Calculated properties

With r²SCAN, we obtain for Zn2GaAl (space group C2/m, monoclinic) (remark: without LO-TO splitting) a highest-frequency Γ mode without LO–TO splitting of 267 cm⁻¹.
With LDA, we obtain for Cd3Ga3As3SeS2 (space group Cm, monoclinic) (remark: doubtful: it includes the strain energy of another functional's geometry) a heat of formation of -0.46 eV atom⁻¹.
With SevenNet-0 (machine-learned potential), we obtain for Ti2Mn3Fe (space group R-3m, rhombohedral) an elastic stiffness coefficient c44 of 38.06 GPa, a Poisson's ratio (Hill) of 0.390, a polycrystalline longitudinal sound velocity of 5.632 km s⁻¹, a transverse sound velocity vt of the polycrystalline aggregate of 2.394 km s⁻¹ and an elastic-constant Debye temperature TD of 346.6 K.
With DD-RSH-CAM, we obtain for zinc-blende BeSe (space group F-43m) a calculated minimum direct energy gap of 5.814 eV. When BeSe (F-43m) is measured, the smallest direct gap is 5.5 eV (zincblende, direct gap at zone centre).
With r²SCAN, we obtain for Pb5Ge4Si3 (space group P3m1, trigonal) (lattice fixed to that of Sn5Ge4Si3) an average nearest-neighbor distance ⟨dNN⟩ of 2.551 Å and a ⟨dNN⟩ (Pb site, 4-fold coordination) of 2.713 Å.
With PET-MAD-S 1.6+D3(BJ) (machine-learned potential), we obtain for CaAlPO (space group P6_3mc, hexagonal) a minimum optical phonon frequency ω_min at the Γ point (imaginary modes negative) of 102.3 cm⁻¹, a directionally averaged lattice thermal conductivity κL at 300 K of 12.62 W/mK, a 300 K lattice thermal conductivity (LTC) transverse to the c axis of 14.09 W/mK, a c-axis lattice thermal conductivity at 300 K of 9.691 W/mK and an orientation-averaged phonon thermal conductivity at 300 K for isotopically pure material of 12.80 W/mK.
With PBEsol, we obtain for mercuric telluride (HgTe) (space group F-43m, cubic) (P = 4 GPa) a volume of 32.0 Å^3/atom. In the lab, HgTe (F-43m) at ambient pressure shows a volume of 34.01 Å³/atom (diffraction).
Calculations on KZrF5 (space group Immm, orthorhombic) (biaxially strained by -0.5% in the (001) plane) with r²SCAN yield a volume of 20.0 Å^3/atom. In experiments on unstrained KZrF5 (P-1), the volume is 13.64 Å³/atom (293 K, diffraction).